Computed values

Compound  Symmetry  System  Method  Remark  Result  experimental value
BaRhCoAs2  F222  -  PBEsol+DMFT  -  largest paramagnetic-state d-shell local moment at long times 0.354 μ_B; max. instantaneous d moment 1.480 μ_B; mass enhancement m*/m 1.322  -
Hf2IrAl3  R-3m  -  PBEsol  -  heat of formation -0.70 eV atom⁻¹  -
Cd2Hg4Se3S3  P1  -  r²SCAN+D4  -  heat of formation -0.43 eV atom⁻¹  -
NaLi2BiI6  R3  +3% biaxial strain in the (0001) plane  DD-RSH-CAM+SOC  -  theoretical Eg 2.89 eV  -
KAlSnO4  I-4  -  LDA  doubtful: it relaxed to a cell whose proportions differ from the given one's by over 8%  theoretical Eg 3.00 eV  -
pyrite-type MgSe2  Pa-3  -  LDA  -  theoretical minimum vertical band gap 1.671 eV  -
SrCaZn2Cl8  I-4  -  r2SCAN  -  static relative permittivity 8.8  -
AuGa  Pnma  -  r2SCAN  -  V/N 17.7 Å^3/atom  volume 17.14 Å³/atom (diffraction)